Simulation summary

Within GGA-PBEsol, MnFe2Co2 [C2/m] is found to have a unit-cell parameter a of 8.870 Å, a lattice constant b of 2.784 Å, a length of lattice vector c of 6.264 Å, a ρ_calc of 8.589 g/cm³, an average nearest-neighbour interatomic distance of 2.417 Å and a ∠(a, c) of the conventional cell of 134.7 deg. ordered Mg0.25Zn0.75GeO3 [C2] was studied in GGA-PBEsol (remark: doubtful), where its mh* (harmonic average over directions) equals 2.001 m_0. Within PBE+D3(BJ), As substituting for C in CSi3 [P-4m2] (12.5% As) is found to have a density of states N(E) averaged over approximately EF ± 0.4 eV of 0.102 states/eV per atom. Within GGA-PBEsol, Zr3Si [P42/n] is found to have a heat of formation of -0.6 eV per atom. In experiments on it, the formation enthalpy is -52 kcal/mol (single crystal, 298.15 K). Within GGA-PBE, SnSi5 [Imm2] (remark: doubtful) is found to have a me* of 0.27 m_0. A 2D sheet of ordered W0.5Mo0.5SSe [Pm] (1 layer) was studied in rev-vdW-DF2 (remark: doubtful), where its valence band maximum below the vacuum level equals 6.1 eV. GaZrP2F [Amm2] was studied in GGA-PBEsol, where its highest zone-center phonon frequency of the computed cell equals 414.9 1/cm. Within GGA-PBEsol, the (010) surface of TiIrSi2 [P21/m] (6.0 Å film) is found to have a density of states N(E) averaged over approximately EF ± 0.2 eV of 0.702 states/eV per atom. The (11-20) surface of Mg2ZnO3 [P-3m1] (9.0 Å film) was studied in SevenNet-0 (machine-learned potential), where its surface formation energy equals 1.9 J/m². Within GGA-PBEsol, Ta3Al3C5 [Cm] is found to have a ρ_calc of 9.207 g/cm³, an average nearest-neighbour interatomic distance of 2.086 Å, a unit-cell parameter a of 5.340 Å, a lattice constant b of 9.233 Å, a length of lattice vector c of 5.292 Å and a ∠(a, c) of the conventional cell of 109.0 deg. Within GGA-PBE, yttrium disilicide [P6/mmm] is found to have a density of states N(E) averaged over approximately EF ± 0.4 eV of 0.535 states/eV per atom. A 2D sheet of GST-124 was studied in r2SCAN+rVV10 (remark: doubtful), where its valence band maximum below the vacuum level equals 4.7 eV. An Ag_Zn center in Sr2ZnN2 [I4/mmm] (1 in 5) was studied in GGA-PBEsol, where its ΔE_sub equals 1.4 eV. Within vdW-DF-cx+U, K2MgCrF6 [I4/mmm] (remark: doubtful: it includes the strain energy of another functional's geometry) is found to have a formation energy referenced to the C2/m phases of KCrF3 and KMgF3 of 9.615 meV atom⁻¹. Within vdW-DF2, a 2D sheet of MoSSe [Imm2] (2 layers) is found to have a valence band maximum below the vacuum level of 5.4 eV. The (001) surface of AuCuSn2 [Pnnm] (8.8 Å film) was studied in GGA-PBE, where its surface formation energy equals 0.7 J/m². Within optB88-vdW, a sheet of ZrNCl [R-3m] (1 layer) is found to have an electron affinity (EA) of 5.1 eV. Within GGA-PBEsol, YSc3B8 [P6/mmm] is found to have a heat of formation of -0.8 eV per atom. A (111)-oriented film of tantalum metal (about 10 Å thick, with Fe for the outermost Ta) was studied in LDA, where its density of states N(E) averaged over approximately EF ± 0.2 eV equals 1.436 states/eV per atom, its spin polarization P close to the Fermi level equals 4.23 % and its largest atomic spin magnetic moment equals 1.335 μ_B. Within PW91, the (11-20) surface of ZrTi2C [P63/mmc] (4.5 Å film) is found to have a density of states N(E) averaged over approximately EF ± 0.2 eV of 1.067 states/eV per atom. AlGa2BN4 [Amm2] was studied in GGA-PBE, where its atomic volume equals 10 Å3/atom. Within HSE, an Au_Mg center in ordered Mg0.25Zn0.75O [P3m1] (1 in 4) is found to have a calculated maximum bandgap in the neighbourhood of the Fermi energy of 1.133 eV, a calculated HOMO-LUMO gap of 0.000 eV, a net magnetic moment of the simulation cell (spin only) of 1 μ_B and a largest atomic spin magnetic moment of 0.352 μ_B. In the lab, Mg0.25Zn0.75O (alloy, wurtzite, P63mc) shows a band gap of 3.8 eV (film, 300 K, optical absorption). Within GGA-PBEsol, a 2D sheet of Pb3Si2C3 is found to have a density of states N(E) averaged over approximately EF ± 0.4 eV of 0.208 states/eV per atom. Co2IrAl3 [P-3m1] was studied in MACE-MPA-0 (machine-learned potential), where its G_Hill equals 106.7 GPa, its E_Hill equals 272.7 GPa, its highest zone-center phonon frequency of the computed cell equals 348.0 1/cm, its formation energy referenced to the Pm-3m phases of CoAl and IrAl equals 6.911 meV atom⁻¹, its Poisson's ratio (Voigt–Reuss–Hill average) equals 0.278 and its vL (polycrystal) equals 6.315 km s⁻¹.